Computed values

When Mo4NbW (space group P-3m1) is calculated with HSE06, the calculated Eg is 0.0 eV. We ran PBEsol on AgAuMg6 (space group I4/mmm) and found that its calculated Eg is 0.0 eV. We ran HSE06 on strontium aluminate (SrAl2O4) (space group C2) (biaxially strained by +1.5% in the (010) plane, cell otherwise fixed) and found that its calculated Eg is 5.7 eV. As measured, unstrained SrAl2O4 (P21) has a band gap of 6.5 eV. When InBi2S4Cl (space group C2/m) is calculated with DD-RSH-CAM+SOC, the calculated Eg is 2.3 eV.